Calculated properties

[MACE-MPA-0 (machine-learned potential)] NbZrO4 [P-4m2], In substituting for Nb, under -2.4% of biaxial strain in the (001) plane, 1 in 4: substitution energy = 0.48 eV
[PBE+D3(BJ)] ZrPtSe4 [P2/m], sheet, 4 layers (remark: doubtful: the cells may differ in a second way, such as a distortion that only some of them made, so their differences needn't come from the stated change): mean distance to the nearest neighbour = 2.558 Å, height between the outermost atoms = 21.03 Å, mean spacing of the layers = 5.882 Å
[r²SCAN+D3(BJ)] ordered PtTe1.25S0.75 [P3m1]: volume = 22.3 Å³ per atom
[DFT-PBEsol] chalcopyrite CuGaS2, neutral interstitial Cu (Cu_i), supercell size: 32 atoms, reference: pure elements: formation energy = 2.37 eV
[DFT (LDA)] WMo2C3 [P-6m2]: density of states within about 0.4 eV of the Fermi level = 0.220 states/eV per atom
[r²SCAN+rVV10] BP [P6_3/mmc]: lattice constant a = 3.202 Å, lattice constant c = 7.333 Å, density = 2.131 g/cm³, mean distance to the nearest neighbour = 1.849 Å, mean spacing of the layers = 3.666 Å; vs expt.: BP (cubic, F-43m): density 2.9 g/cm³ (298 K)
[HSE06@PBE] ordered SnPtS1.5Se2.5 [Pm], nanosheet, 2L (remark: doubtful): ionization energy = 6.15 eV
[DFT-r2SCAN] Co3NiFe8 [Pm-3m], substitutional In on the Fe site (In_Fe), 1 in every 16 substituted: density of states within about 0.4 eV of the Fermi level = 0.561 states/eV per atom, spin polarisation near the Fermi level = -50.97 %, net spin moment of the cell = 53.66 μB, largest spin moment on one atom = 3.016 μB
[rev-vdW-DF2] ordered Si0.5Ge0.5 [Iba2], (100) face, H-terminated 6.8 Å slab: electron affinity = 3.79 eV
[DFT-PBEsol] α-Hf, substitutional Sc impurity (Sc_Hf), 1 in every 36 substituted: substitution energy = -0.11 eV
[PBE+D3(BJ)] ordered In0.5Ga0.5S [R3m], nanosheet, 4L: electron effective mass = 0.21 electron masses
[DFT-PBEsol] hcp Ru [P63/mmc], (10-10) surface, 9.3 Å film: work function = 4.85 eV; vs expt.: work function 4.6 eV (single crystal, (10-10) face, recommended from several methods)
[r²SCAN+rVV10] C [Fmmm]: volume = 8.8 Å³ per atom; vs expt.: volume 8.74 Å³/atom (diffraction)
[DFT-r2SCAN] Na2Li2AgCl3Br2 [Imm2] (remark: doubtful: it includes the strain energy of another functional's geometry): energy of mixing from Na4AgCl3Br2 and Li4AgCl3Br2 in the Immm structure = 12.35 meV/atom
[DFT-PBEsol] TaAsP [C2/m], (100) surface, 4.0 Å film: mean distance to the nearest neighbour = 2.502 Å, distance between the film's outermost nuclei = 3.132 Å, shortest distance between two atoms = 2.424 Å
[DFT-r2SCAN] Li2PNO2 [Cmc21], neutral N vacancy, 48-atom cell, from the pure elements: formation energy = 4.33 eV